Calculations on the (211) ordered Sn0.1Ge0.9 surface (#13) with r2SCAN+rVV10 (remark: perhaps lowered by a distortion) yield a surface energy γ of 1.19 J/m².
With r2SCAN, we obtain for hexagonal tungsten bronze-type AlF3 a total magnetic moment per atom of 0.00 μ_B/atom.
With r2SCAN, we obtain for W2MnKO8 (#2) a volume of 12.9 Å^3/atom.
Calculations on SnAgBaLiS4 (#82) with r2SCAN yield a total magnetic moment per atom of 0.00 μ_B/atom.
With r2SCAN, we obtain for In3TlK2O6 (#12) a total magnetic moment per atom of 0.00 μ_B/atom.
Calculations on UNaKSiO6 (#84) with HSE06 yield a calculated Eg of 4.02 eV.
Calculations on Nb2Ti24O53 (#5) with r2SCAN+U yield a G of 59 GPa and an elastic modulus (E) of 160 GPa.
Calculations on OsRe10C3N2 (#156) with r2SCAN yield a total magnetic moment per atom of 0.00 μ_B/atom.
With r2SCAN+rVV10, we obtain for BiLi2Cs (#194) a bulk modulus K of 16 GPa.
With r2SCAN+rVV10, we obtain for Lu2Te3 (#12) a volume of 32.6 Å^3/atom.
Calculations on Li2GeO3 (#15) (compare: mixture) with PBEsol against the same mixture yield a formation energy with respect to competing phases (PBEsol) of -55 meV atom⁻¹.
With r2SCAN, we obtain for the (100) Al2BeSiO6 surface (#2) a surface energy γ of 0.70 J/m².
With r2SCAN, we obtain for InTiRh2 (#139) a formation energy of -0.77 eV/atom.
Calculations on a neutral N monovacancy (VN) in Re4TiN3 (#187) (N-rich) with r2SCAN yield a formation energy E_f of 0.12 eV.
Calculations on NaYS2 (R-3m) with r2SCAN+rVV10 yield a volume of 22.3 Å^3/atom. Measurements on NaYS2 (R-3m) find a volume of 22.49 Å³/atom (302 K, diffraction).
Calculations on Cd14SnSe16 (Cm) with r2SCAN yield a calculated density of 5.47 g/cc, a decomposition energy (negative if stable) of 27 meV atom⁻¹ and an atomisation energy per atom of 2.60 eV/atom.